First-principles data

With PBE0, we obtain for Ge$_3$Si$_5$ (Cm) (uniaxial strain ∥ [100]: +3%) a calculated band gap of 1.52 eV.
When AlN (P63mc) is measured, the band gap is 6.02 eV. With AM05, we obtain for wurtzite AlN (P63mc) a calculated band gap of 4.18 eV.
Calculations on alpha-caesium lead triiodide (Pm$\bar{3}$m) with SCAN yield a calculated band gap of 1.56 eV.
Calculations on In$_2$GeSiO$_7$ (Cm) with PBEsol0 yield a calculated band gap of 4.62 eV.
Calculations on KLiTa$_2$O$_6$ (R3) with DFT (PBEsol) yield a calculated band gap of 2.82 eV.
With DFT (PBE), we obtain for TaWN$_2$ (P3m1) (+2% [0001] uniaxial strain, lateral dimensions fixed) a calculated band gap of 0.00 eV.
With HSEsol, we obtain for Ti$_2$N$_2$O (Cmc2$_1$) (-4.5% [100] uniaxial strain, lateral dimensions fixed) a calculated band gap of 3.28 eV.
With vdW-DF-cx, we obtain for Ti$_6$C$_5$N (P$\bar{3}$m1) (at the lattice parameters of Zr$_6$C$_5$N) a calculated band gap of 0.00 eV.
With SCAN, we obtain for a sheet of TiPt2S2Se4 (+2% uniaxial strain along a shortest lattice vector) a calculated band gap of 1.03 eV.
In the lab, NiPS3 (C2/m) shows an optical gap of 1.8 eV (roughly, the onset of absorption above weak d–d peaks, between 10 and 400 K, by spectroscopic ellipsometry, on a single crystal). Calculations on NiPS3 (C2/m) (+0.75% biaxial strain in the (001) plane) with rVV10 yield a calculated band gap of 0.62 eV.
With HSE06@PBE, we obtain for Mo$_4$SSe$_7$ (P3m1) (biaxially strained by -2.4% in the (0001) plane) a calculated band gap of 1.11 eV.
In experiments on KBe2BO3F2 (R32), the optical gap is 8.43 eV (UV absorption edge). With DFT (PBEsol), we obtain for KBe$_2$BO$_3$F$_2$ (R32) a calculated band gap of 6.16 eV.
Calculations on Al6As2PSb3 (Cm) (+0.75% shear strain between [100] and [010]) with DFT (PBEsol) yield a calculated band gap of 0.37 eV.
With DFT (PBEsol), we obtain for BaLaAlO4 (I4mm) (on the lattice of SrLaAlO4) a calculated band gap of 2.46 eV.
With r2SCAN+D3(BJ), we obtain for LaCu2 (P6/mmm) a calculated band gap of 0.00 eV.
With WC, we obtain for Ta2Ag (I4/mcm) a calculated band gap of 0.00 eV.
Measurements on SrSnO3 (perovskite, Pnma) find an optical gap of 4.06 eV. With PBE0, we obtain for tetragonal strontium tin oxide (I4/mcm) a calculated band gap of 4.22 eV.
With DFT (r2SCAN), we obtain for GeMn$_2$O$_4$ (Fd$\bar{3}$m) (remark: not the ground state; doubtful: so small a gap may close between the k-points) a calculated band gap of 0.03 eV.
With r2SCAN+rVV10, we obtain for Cd$_3$S$_2$Se (P3m1) (biaxially strained by -0.75% in the (0001) plane) a calculated band gap of 1.03 eV.
Calculations on Ta$_3$NbCr$_2$N$_6$ (Pm) (ferromagnetic order) with DFT (PBE) yield a calculated band gap of 0.00 eV.
Calculations on Cd2TiO4 (Pbam) with DFT (PBEsol) yield a calculated band gap of 1.35 eV.
Measurements on unstrained InTe (I4/mcm) find a band gap of 0.22 eV (polycrystal, optical absorption). Calculations on indium(II) telluride (C2/m) (-4.5% (001) biaxial strain, out-of-plane dimension fixed) with DFT (LDA) (remark: doubtful: the gap is so narrow that the bands may be crossed or inverted) yield a calculated band gap of 0.02 eV.
Calculations on a 2D form of W$_3$MoS$_7$Te (-1.2% in-plane biaxial strain) with HSE06@PBE yield a calculated band gap of 2.27 eV.
With DFT (r2SCAN), we obtain for CaMgS$_2$ (P4/mmm) (at the lattice parameters of SrMgS$_2$) a calculated band gap of 2.46 eV.